Calculated properties

When the (10-10) surface plane of lanthanum gold gallium germanide (La3AuGa3Ge2) (P-62m) (6.3 Å film) is calculated with vdW-DF2, the theoretical band gap is 0.00 eV.
When a sheet of AlCl3 (R-3) (2 layers) is calculated with optB88-vdW, the theoretical band gap is 5.59 eV.
When Cu_Ti in NiAs-type TiSe (P6_3/mmc) (1 in 18) is calculated with DFT (PBEsol), the substitution energy is 2.49 eV.
We ran DFT (r2SCAN) on the (100) surface plane of Mg-Zn-Al compound Mg3ZnAl (C2/m) (10.4 Å film) and found that its surface formation energy is 0.68 J/m².
We ran hybrid DFT (HSE06) on the (0001) surface of hcp Ca (P63/mmc) (16.0 Å film) (remark: doubtful: it includes the strain energy of another functional's geometry) and found that its surface formation energy is 0.46 J/m².
We ran DFT (r2SCAN) on LuSc3C2F4 (Cm) (remark: doubtful: it relaxed to a cell whose proportions differ from the given one's by over 8%) and found that its formation enthalpy is -2.72 eV per atom.
When the (0001) surface plane of Ta-W-Mo compound TaW2Mo2 (R-3m) (4.6 Å film) is calculated with hybrid DFT (HSE06), the electron work function is 3.89 eV.
We ran DFT (r2SCAN) on Hg_i⁰ in rubidium lithium mercury fluoride (RbLiHgF6) (P312) (27-atom cell, from the pure elements) and found that its formation enthalpy is -4.91 eV.
We ran hybrid DFT (HSE06) on a (010)-oriented orthorhombic ZnGeN2 surface (6.4 Å film) and found that its theoretical band gap is 2.84 eV. In the lab, bulk ZnGeN2 (Pna21) shows a band gap of 3.42 eV (powder).
We ran hybrid DFT (HSE06) on V_Sb⁰ in scandium iridium antimonide (Sc6IrSb2) (P31m) (27-atom cell, from the pure elements) (remark: doubtful: it includes the strain energy of another functional's geometry) and found that its formation enthalpy is 3.82 eV.
When V_Th⁰ in Th-Pd-Pb compound ThPdPb (F-43m) (24-atom cell, from the pure elements) is calculated with r2SCAN+rVV10+SOC (remark: doubtful), the formation enthalpy is 4.77 eV.
We ran PET-OMat-S (machine-learned potential) on the Ta-W-Mo compound Ta2W4Mo (Cm) and found that its formation enthalpy is -0.08 eV per atom.
We ran DFT-LDA on Al6Ga2B8CN15 (P1) (remark: doubtful) and found that its maximum atom-resolved spin moment is 0.000 μ_B.
When O substituting for F (4-fold site) in Tl5F3Br2 (C2/m) (1 in 9) is calculated with DFT-LDA, the net spin magnetic moment per cell is 0.989 μ_B and the maximum atom-resolved spin moment is 0.339 μ_B.
When a slab cut parallel to the (0001) plane of scandium nickel silicide (Sc2Ni6Si) (about 11 Å thick (on the ordered crystal's own axes)) is calculated with PBEsol+DMFT, the largest long-lived d-shell local moment in the paramagnetic state is 0.044 μ_B, the maximum short-time (τ = 0) d-shell moment is 0.996 μ_B and the quasiparticle mass renormalisation is 1.261.
When the Hf-Au compound HfAu5 (C2/m) is calculated with hybrid DFT (HSE06), the near-Fermi-level density of states (DOS, window half-width ≈ 0.4 eV) is 0.344 states/eV per atom.
When Ga3Al5N4P4 (P1) is calculated with hybrid DFT (HSE06), the atomic volume is 15.0 A^3/atom.
When the (10-10) surface plane of Sc-Co-Ga compound Sc2Co3Ga (P6_3/mmc) (12.9 Å film) is calculated with r2SCAN+rVV10, the near-Fermi-level density of states (DOS, window half-width ≈ 0.2 eV) is 0.626 states/eV per atom, the spin polarization near the Fermi level is -22.52 % and the maximum atom-resolved spin moment is 1.861 μ_B.
We ran N12 on Br_Se in 1T-VSe2 (1 in 18) and found that its near-Fermi-level density of states (DOS, window half-width ≈ 0.4 eV) is 0.735 states/eV per atom, its spin polarization near the Fermi level is 6.66 %, its net spin magnetic moment per cell is 1.866 μ_B and its maximum atom-resolved spin moment is 0.424 μ_B.
When cesium cadmium titanium oxide (Cs2CdTiO4) (I-4) is calculated with hybrid DFT (HSE06), the theoretical band gap is 4.77 eV.
We ran MACE-MPA-0 (machine-learned potential) on YKSiSe3S (P2_1) and found that its bulk elastic modulus is 21 GPa.
When lanthanum nickel gallium silicide (La2Ni4GaSi3) (P-4m2) is calculated with DFT (r2SCAN), the a-axis lattice constant is 4.102 Å and the cell length c is 9.725 Å.
When the (10-10) surface plane of scandium palladium silicide (Sc6PdSi2) (P-62m) (6.3 Å film) is calculated with DFT (PBEsol), the electron work function is 3.05 eV.
When the (10-10) surface plane of Sr-Ag-In compound SrAgIn (P-62m) (20.2 Å film) is calculated with vdW-DF-cx, the near-Fermi-level density of states (DOS, window half-width ≈ 0.2 eV) is 0.575 states/eV per atom.